## Co3NiSi8 (C2/m), +1.6% biaxial strain in the (100) plane
DFT (PBE) results
longest distance from Co to its first shell of neighbours: 2.350 Å
strain normal to the (100) plane: -1.150 %

## In2Ga2As3P (P3m1), +3% biaxial strain in the (10-10) plane
DFT (PBEsol) results
lattice constant c: 13.97 Å
density: 5.039 g/cm³
mean distance to the nearest neighbour: 2.508 Å
shortest distance from As to its first shell of neighbours: 2.498 Å
longest distance from As to its first shell of neighbours: 2.697 Å
strain normal to the (10-10) plane: -1.899 %

## Na2SrGeS4 (I-42m), -1.5% uniaxial strain along [001]
HSE06@PBE results
computed smallest direct gap: 3.667 eV
experiment: unstrained Na2SrGeS4 (R3c): band gap = 3.8 eV (powder, optical absorption edge)

## fluorite-type PtAl2 (Fm-3m), +2% biaxial strain in the (001) plane, other dimensions held
MS2 results
density of states within about 0.2 eV of the Fermi level: 0.397 states/eV per atom
mean Fermi velocity: 9.934 10⁵ m/s

## ordered Zr0.5Ti0.5SSe, two-dimensional crystal, +1% uniaxial strain along a shortest lattice vector
r2SCAN meta-GGA results
energy relative to the unstrained cell: 0.671 meV/atom
uniaxial stress, positive in tension: 0.722 N/m

## ordered Si0.5Ge0.25Sn0.25 (P-4m2)
GFN1-xTB (tight binding) results
lowest optical phonon at the zone centre (negative if imaginary): 38.73 cm⁻¹

## AlB2N3 (Fmm2)
optB88-vdW results
volume: 10.1 Å³ per atom

## TiSn3S8, two-dimensional crystal
DFT (PBEsol) results
mean electron effective mass: 0.42 electron masses

## SnSi4C5 (P3m1), +2% uniaxial strain along [1-100]
GFN1-xTB (tight binding) results
hole mass (harmonic mean over directions): 1.079 m_e
energy relative to the unstrained cell: 4.932 meV/atom
uniaxial stress, positive in tension: 6.761 GPa

## ordered SnS0.5Se0.5 (P4/mmm), +1.6% uniaxial strain along [100], other dimensions held
SevenNet-0 (machine-learned potential) results
energy relative to the unstrained cell: 1.595 meV/atom
uniaxial stress, positive in tension: 1.191 GPa

## TaMoC2 (P4/mmm)
AM05 results
formation energy: -0.31 eV per atom

## FePtPdNi (Cmmm)
DFT (PBE) results
volume: 13.7 Å³ per atom